First-principles data

With GGA-PBEsol, we obtain for the anion-first junction between MgZnSe2 and underlying GaAs held at +0% strain a strain magnitude in the barrier of 2.16 %.
With r²SCAN+rVV10, we obtain for AgNbTe2 (No. 186) a calculated VBM–CBM gap of 0.16 eV.
Calculations on RbLaSe2 (No. 166) with HSE yield a calculated lowest direct bandgap of 3.38 eV.
Calculations on HfOSe (P4/nmm) with HSE yield a calculated VBM–CBM gap of 1.68 eV.
With HSE, we obtain for Be(NH2)2 (No. 122) a calculated lowest direct bandgap of 5.14 eV.
With r²SCAN+D4, we obtain for the (0001) surface of 2H-MoS2 (P63/mmc) a valence band maximum below the vacuum level of 5.70 eV. In experiments on MoS2 (2H monolayer, P63/mmc), the ionisation energy is 6.02 eV (monolayer, UPS).
With GGA-PBE, we obtain for the (001) surface of CsIrSn4 (No. 140) (another termination) a surface energy of 0.30 J/m2.
Calculations on a Te atom occupying an I lattice site in ThSnI6 (No. 163) with the study of a defect (r²SCAN+rVV10, against HSE06's band edges, with one trapped carrier's self-interaction removed) yield an energy of formation of the defect with the Fermi energy at the gap centre, in the growth limit that favours it of 0.72 eV.
With r²SCAN, we obtain for the (100) surface of CaPdSb (No. 216) (another termination) a surface energy of 0.81 J/m2.
With r²SCAN+rVV10, we obtain for the (100) surface of YbGeTe2 (No. 227) a valence band maximum below the vacuum level of 3.32 eV.
Calculations on Ca2ZrHO2 (No. 129) with r²SCAN+rVV10 yield an atomic volume of 13.6 Å^3/atom.
With r²SCAN+rVV10, we obtain for the (010) surface of Lu2HgS4 (No. 13) a surface energy of 0.22 J/m2.
With HSE, we obtain for Ba4Ta2O9 (P-6) a calculated lowest direct bandgap of 4.89 eV.
Calculations on GdOBr (Pmmn) with r²SCAN+rVV10 yield a formation energy of -3.09 eV per atom.
Calculations on BaCu (No. 63) with r²SCAN yield a formation energy of 0.01 eV per atom.
With HSE06+D3, we obtain for YOI (P4/nmm) a calculated lowest direct bandgap of 4.63 eV, a mass density of 5.73 g cm⁻³ and a formation energy ΔEcp relative to the most competing phases of -126 meV per atom.
Calculations on the (001) surface of CuAlSiTe4 (No. 82) (against: TiO2) with HSE06, with the vacuum from r²SCAN+rVV10 yield an ionisation energy calculated with HSE06 of 4.92 eV and an electron affinity (EA) from the HSE06 hybrid functional of 3.82 eV.
Calculations on the (110) surface of ZrIrSb (F-43m) with r²SCAN+rVV10 yield an E_vac − E_VBM (slab's XC functional) of 4.44 eV and an E_vac − E_CBM with the slab's XC functional of 2.75 eV.
With VASP (LDA), we obtain for Hg knocked out of AlAs at −2% strain an atomic displacement threshold energy (Ed) of 9.23 eV, a barrier to recombination of 0.223 eV and a relaxation volume Ω_rel of the pair of -10.3 Å3.
With GGA-PBE, we obtain for zinc-blende cadmium telluride (No. 216) a calculated VBM–CBM gap of 0.59 eV. Measurements on it find a band gap of 1.47 eV (direct).
Calculations on H in an interstitial position in NbNi2Si2 (No. 139) with r²SCAN yield a binding energy of a single interstitial H atom of -0.86 eV, a volume change on inserting one H atom of 2.7 Å3 and a M_tot(host cell + one H atom) − M_tot(host cell) of 0.00 Bohr magnetons.
Calculations on Ti2RhGa8 (No. 123) with r²SCAN yield a mass density of 7.25 g cm⁻³, a formation energy ΔEcp relative to the most competing phases of 45 meV per atom, a cohesive energy of 3.81 eV per atom and a DOS(EF) of 0.39 per eV per atom.
Calculations on LaRhAs (No. 194) with r²SCAN yield a formation energy of -1.26 eV per atom.
Calculations on SrCaBe4As4 (No. 123) with HSE yield a calculated lowest direct bandgap of 1.30 eV.
With r²SCAN, we obtain for half-Heusler TiFeSb a formation energy of -0.36 eV per atom.
Calculations on rhombohedral LAO (No. 167) with r²SCAN+rVV10 yield a mass density of 6.57 g cm⁻³, a formation energy ΔEcp relative to the most competing phases of -104 meV per atom and a cohesive energy of 7.00 eV per atom. When LaAlO3 (R-3c) is measured, the density is 6.51 g/cm³ (pseudocubic perovskite, single crystal, 298 K).
With PET-MAD, we obtain for the (10-13) surface of W4TcP5 (No. 187) a transition-state energy ETS for dissociative adsorption of N2 (ML force field for both relaxation and energies) of 0.26 eV, a ΔE_ads of undissociated N2 (relaxed and computed with an ML potential) of -1.62 eV and a MLIP energy of adjacent coadsorbed N2 fragments (MLIP-relaxed structures) of -0.75 eV.
With r²SCAN, we obtain for the (110) surface of Cu3Au-type Pd3Pb a work function Φ of 4.28 eV.
Calculations on La3Pt4Cu4 (Immm) with r²SCAN yield a formation energy of -0.75 eV per atom.
Calculations on TiC-gated stack of 2.5-nm-thick HfO2 on 0.7-nm-thick SiO2 whose oxygen layer contains 3 N and whose contact plane contains 3 Al and 1 Ga with GGA-PBE yield a work per unit area to separate the interface into two free surfaces of 5.71 J/m2.
With RPBE, we obtain for the (011) surface of KHg2-type SrAl2 a RPBE adsorption energy of N of -0.91 eV.
With r²SCAN, we obtain for ZrPd8 (No. 139) an atomic volume of 15.4 Å^3/atom.